Computed values

Compound	Symmetry	Functional	Remark	Result	expt.
InS	P6₃/mmc, hexagonal	AMSET without the carriers' screening of phonons (r2SCAN's bands fitted to HSE06's, with spin-orbit coupling)	-	AMSET-calculated hole mobility μh at 600 K 25 cm²/Vs; AMSET power factor S²σ at optimal hole doping at 600 K 6.9 μW/(cm K²); Seebeck coefficient calculated with AMSET at 600 K and a hole concentration of 10¹⁹ cm⁻³ 352 uV/K; dimensionless figure of merit at 600 K, optimized over hole concentration, for an assumed phonon thermal conductivity 0.34; AMSET-calculated p-type mobility at 600 K along the axis with the second-highest mobility 7 cm²/Vs; inverse hole lifetime due to polar phonons in the impurity-free crystal at 600 K 139.0 per ps	-
Nd(OH)₂F	P2₁/m, monoclinic	r2SCAN+rVV10	4f moments left out	magnetization M 0.00 μ_B/atom	-
Tb₃AlS₆	Cmc2₁, orthorhombic	r2SCAN+rVV10	-	atomic volume 22.7 A^3/atom	-
Y₄Ir₃Ge	Pmm2, orthorhombic	r²SCAN	-	volumetric mass density 9.54 g/cc; E_hull (compound itself excluded from the hull) 42 meV/atom; crystal binding energy relative to isolated atoms 6.09 eV per atom; DOS at the Fermi level 0.49 per eV per atom	-
Ga₂BiAs(102) surface	I-42d, tetragonal	r2SCAN+rVV10	-	surface energy γ 0.65 J m⁻²	-
CdZn₂O₃	Cc, monoclinic	HSE	-	magnetization M 0.00 μ_B/atom	-
Y₂Mn₂O₇	Fd-3m, cubic	r2SCAN+U	-	maximum local magnetic moment 2.71 Bohr magnetons; saturation magnetisation μ_0M_s 0.57 T; magnetic energy difference ΔE = E_other − EFM (lowest-energy other order) 5 meV per magnetic atom	saturation moment per atom 0.4818 μB (powder, 5 K, magnetization versus field)
Ba₂TiS₄	Pnma, orthorhombic	r²SCAN	-	ΔHf -2.12 eV per atom	-